Computed values

* tetragonal Mo-Pt compound MoPt2 (space group #139), in the TaPt2 lattice: optB86b-vdW (remark: doubtful: the average over energy may be far from the value at the Fermi level itself, and can even change the other way) density of states within about 0.2 eV of the Fermi energy 0.872 states/eV per atom
* tetragonal Sc-Rh-Pt compound ScRhPt2 (space group #123), in the ScRhAu2 lattice: DFT (PBEsol) resistivity ρ at 300 K 16.3 micro-ohm cm
* monoclinic Al2TeS4 (space group #12): rev-vdW-DF2 average electron effective mass 0.38 m0
* cubic Cr-Cu compound CrCu3 (space group #225): r2SCAN meta-GGA (remark: not the ground state) formation energy per atom 0.19 eV/atom
* zincblende BP, uniaxial strain ε = -2.4% along [001]: HSE06 hybrid DFT (remark: without LO-TO splitting) ω_max(Γ) 855 cm-1; vs experimental value: unstrained BP (zinc blende, F-43m): highest zone-centre phonon = 794 cm⁻¹ (300 K, Raman scattering)
* orthorhombic cesium potassium chloride (CsK3Cl4) (space group #65), (010) biaxial strain, ε = +1.5%: M11 theoretical Eg 10.50 eV
* monoclinic aluminum tantalum oxide (AlTaO4) (space group #13): r2SCAN meta-GGA crystal density 7.496 g/cc, nearest-neighbor distance averaged over all atoms 1.898 angstrom, a 4.524 angstrom, b-axis lattice constant 5.456 angstrom, c 4.882 angstrom, β (conventional cell) 91.39 deg; vs experimental value: AlTaO4 (alumotantite, Pbcn): density = 7.47 g/cm³
* GeSn8C (space group R3m): DFT (PBEsol) density of states within about 0.2 eV of the Fermi energy 0.228 states/eV per atom
* tetragonal magnesium mercury zinc selenide (MgHgZn2Se4) (space group #121): PET-OMat-S+D3(BJ) (machine-learned potential) V/N 25.0 Å^3/atom
* orthorhombic Li2MgBr3Cl (space group #38): r2SCAN meta-GGA average distance from Cl to its 4 nearest neighbors 2.580 angstrom
* tetragonal B3N2P (space group #119): r2SCAN meta-GGA theoretical Eg 1.64 eV
* HfMo3CN3 (space group Amm2): r2SCAN+SOC theoretical Eg 0.00 eV
* tetragonal platinum silicide (Pt4Si) (space group #87): TM theoretical Eg 0.00 eV
* monoclinic Li2Sc2Se3Te (space group #5): SCAN (remark: doubtful: it includes the strain energy of another functional's geometry) formation energy per atom -1.50 eV/atom
* cubic Mn-Cu-Ga compound MnCu2Ga (space group #225): r2SCAN meta-GGA density of states within about 0.2 eV of the Fermi energy 0.303 states/eV per atom, mean Fermi velocity ⟨vF⟩ 8.417 10⁵ m/s, DOS spin polarization near EF -9.79 %, largest on-site spin moment 3.927 μB
* BaGa2O4 (space group I41/a): SevenNet-l3i5 (machine-learned potential) C44 15.21 GPa, ν_VRH 0.401, longitudinal wave speed cL in a polycrystal 4.649 km s⁻¹, transverse elastic wave velocity in the polycrystal 1.887 km s⁻¹, Debye temperature ΘD from the average sound velocity 260.1 K
* monoclinic Ga2ScAsS3 (space group #8): r2SCAN+D3(BJ)-ATM formation energy per atom -1.03 eV/atom
* monoclinic titanium sulfide (TiS2) (space group #12): HSE06 hybrid DFT theoretical Eg 0.76 eV; vs experimental value: TiS2 (CdI2 type, P-3m1): band gap = 0.3 eV (single crystal)
* rhombohedral Ca-Ni-Cd compound CaNi2Cd (space group #166), in the BaNi2Cd lattice: r2SCAN meta-GGA density of states within about 0.2 eV of the Fermi energy 0.684 states/eV per atom, mean Fermi velocity ⟨vF⟩ 4.256 10⁵ m/s
* orthorhombic Ag2SO4: r2SCAN0+SOC theoretical direct band gap 4.255 eV
* tetragonal Mg2SiO4 (space group #122): r2SCAN meta-GGA relative energy E_rel (reference: Fd-3m structure) 10.41 meV/atom
* cubic zirconium tin oxide (Zr3SnO8) (space group #215): DFT-LDA V/N 10.9 Å^3/atom
* InAlTe2 (space group Pnma): DFT (PBEsol) crystal density 5.433 g/cc, nearest-neighbor distance averaged over all atoms 2.751 angstrom, a 8.221 angstrom, b-axis lattice constant 4.369 angstrom, c 13.51 angstrom, d_avg (Te site to first-shell neighbours) 2.676 angstrom
* PdCo3GeSi3 (space group R3): HSE06 hybrid DFT (remark: doubtful: it includes the strain energy of another functional's geometry) formation energy per atom -0.23 eV/atom
* monoclinic La-Cu-Ga compound LaCuGa (space group #12): r2SCAN+rVV10 density of states within about 0.2 eV of the Fermi energy 0.681 states/eV per atom
* tetragonal Ti-V-Pt compound Ti2VPt (space group #123): MACE-MPA-0 (machine-learned potential) V/N 15.4 Å^3/atom
* hexagonal yttrium aluminum silicide (YAlSi) (space group #189): r2SCAN meta-GGA density of states within about 0.2 eV of the Fermi energy 0.301 states/eV per atom
* tetragonal Y-Cu-Al-In compound Y6Cu2AlIn3 (space group #107): r2SCAN+SOC formation energy per atom -0.47 eV/atom
* orthorhombic calcium iron oxide (CaFe2O3) (space group #71): PBEsol+DMFT theoretical Eg 3.08 eV
* trigonal CsNbTeO6 (space group #149): HSE06 hybrid DFT theoretical direct band gap 3.514 eV
* monoclinic yttrium scandium gallium nitride (YSc2GaN4) (space group #6), in the YIn2GaN4 lattice: r2SCAN meta-GGA (remark: without LO-TO splitting) ω_max(Γ) 615 cm-1
* ilmenite-type NaMnCl3, (11-20) biaxial strain, ε = -3%: DFT (PBEsol) V/N 22.0 Å^3/atom; vs experimental value: unstrained NaMnCl3 (R-3): volume = 23.36 Å³/atom (diffraction)